Simulation summary

Experimentally, MnPS3 (layered MPS3 structure, C2/m) has a work function of 5.45 eV (few layers, 13 layers, (001) face, ARPES secondary electron cutoff). Within rev-vdW-DF2, a sheet of MnPS3 [C2/m] (2 layers) (remark: not the ground state) is found to have a workfunction of 5.4 eV.

the fluorite-type PtIn2(1 1 0) surface (11.3 Å thin film) was studied in PBEsol, where its workfunction equals 4.4 eV.

the SnGe(0001) surface [R-3m, no. 166] (slab thickness 14.4 Å, H-passivated) was studied in PBEsol, where its workfunction equals 4.6 eV.

A 2D form of SnSTe [P3m1, no. 156] (1-layer slab) was studied in rev-vdW-DF2 (remark: doubtful), where its workfunction equals 5.7 eV.

Within AM05, the TaPbSe2(11-20) surface [P-6m2, no. 187] (10.2 Å thin film) is found to have a workfunction of 3.9 eV.

the V2ZnAl(1 1 0) surface [P4/mmm, no. 123] (3.7 Å thin film) was studied in PBE, where its workfunction equals 3.5 eV.

The (010) surface of Ta2NbCN2 [Amm2] (4.6 Å film) was studied in PBE, where its workfunction equals 4.4 eV.

Within PBEsol, the WMo2Si6(0 0 1) surface [C222, no. 21] (6.6 Å thin film) is found to have a workfunction of 4.3 eV.

A 2D form of NbSSe (+1% in-plane biaxial strain) was studied in PBE (remark: doubtful), where its workfunction equals 5.7 eV.

the WGeSi(0 0 1) surface [Cmcm, no. 63] (9.3 Å thin film) was studied in PBE, where its workfunction equals 4.4 eV.

A 2D form of Mo3ReS8 was studied in PBE+SOC, where its workfunction equals 4.4 eV.

A (110) film of TaC (about 9 Å thick, with Hf for the outermost Ta) was studied in r2SCAN, where its workfunction equals 3.3 eV.

When Ti (P63/mmc) is measured, the work function is 4.16 eV (mean of literature values). the face-centered cubic titanium(1 1 0) surface (22.9 Å thin film) was studied in PBE, where its workfunction equals 2.6 eV.

the ZrTiC2(11-20) surface [R-3m, no. 166] (4.8 Å thin film) was studied in LDA, where its workfunction equals 3.5 eV.

Within PBEsol, the ScInN2(10-10) surface [R-3m, no. 166] (4.7 Å thin film) is found to have a workfunction of 3.7 eV.

When HfN (Fm-3m) is measured, the work function is 3.7 eV. the rock salt hafnium mononitride(0 0 1) surface (11.3 Å thin film) was studied in r2SCAN, where its workfunction equals 2.2 eV.

Within revPBE+D3(BJ), the B1 indium(III) nitride(1 1 0) surface (6.6 Å thin film) is found to have a workfunction of 4.4 eV.

Within LDA, a 2D form of PtSTe [P6_3mc, no. 186] (3 layers thick) (remark: doubtful) is found to have a workfunction of 4.6 eV.

the Nb2AsP(1 0 0) surface [Imm2, no. 44] (6.7 Å thin film) was studied in LDA, where its workfunction equals 4.8 eV.

A (1 0 1)-oriented surface of cobalt distannide (CoSn2) [I4/mcm, no. 140] (6.1 Å thin film) was studied in LDA, where its workfunction equals 4.5 eV.

Within LDA, the (001) surface of ZrPtSi [Pnma] (11.3 Å film) is found to have a workfunction of 3.8 eV.

Within PBEsol, a (0 1 0)-oriented surface of tungsten diphosphide (WP2) [Cmc2_1, no. 36] (5.6 Å thin film) is found to have a workfunction of 5.1 eV.

In experiments on Lu (P63/mmc), the work function is 3.3 eV (experimental value quoted from Michaelson's 1977 compilation). Within r2SCAN, a (0001)-oriented surface of lutetium (Lu) [P6_3/mmc, no. 194] (21.9 Å thin film) is found to have a workfunction of 3.5 eV.

the MnFeCo(1 0 0) surface [Fmm2, no. 42] (4.1 Å thin film) was studied in PBE, where its workfunction equals 3.5 eV.